Simulation summary

When tetragonal Be2 Co1 Ni1 [No. 123] is calculated with r2SCAN meta-GGA, the E_f is -0.35 eV atom⁻¹.
We ran r2SCAN meta-GGA on LuZr3Ni2 [Cmmm] and found that its E_f is -0.26 eV atom⁻¹.
When cubic Nb1 Tc1 Te1 [No. 216] is calculated with r2SCAN meta-GGA, the E_f is -0.25 eV atom⁻¹.
We ran r²SCAN+rVV10 on Hg2SiSe4 [I-4] and found that its E_f is -0.37 eV atom⁻¹.
We ran r²SCAN+rVV10 on orthorhombic F4 K1 Se1 Ta1 [No. 36] and found that its E_f is -2.93 eV atom⁻¹.
We ran r2SCAN meta-GGA on tetragonal Fe1 Se2 Tl1 [No. 122] and found that its E_f is -0.43 eV atom⁻¹.
When orthorhombic calcium chloride (CaCl2) [No. 29] is calculated with r2SCAN meta-GGA, the E_f is -2.73 eV atom⁻¹. As measured, CaCl2 (Pnnm) has a formation enthalpy of -795.7 kJ/mol (298 K, experimental value from the JANAF tables).
We ran r²SCAN+rVV10 on tetragonal Ba1 Hg2 Mg1 [No. 123] and found that its E_f is -0.40 eV atom⁻¹.
We ran r2SCAN meta-GGA on tetragonal H4 Sn1 Th2 [No. 140] and found that its E_f is -0.60 eV atom⁻¹.
When rhombohedral Ac4 Bi3 Po1 [No. 166] is calculated with r²SCAN+rVV10, the E_f is -1.35 eV atom⁻¹.
When tetragonal B2 Be1 Ir5 Mg2 [No. 127] is calculated with r2SCAN meta-GGA, the E_f is -0.56 eV atom⁻¹.
When tetragonal Al1 Ir1 Li1 Pt1 [No. 129] is calculated with r2SCAN meta-GGA, the E_f is -0.83 eV atom⁻¹.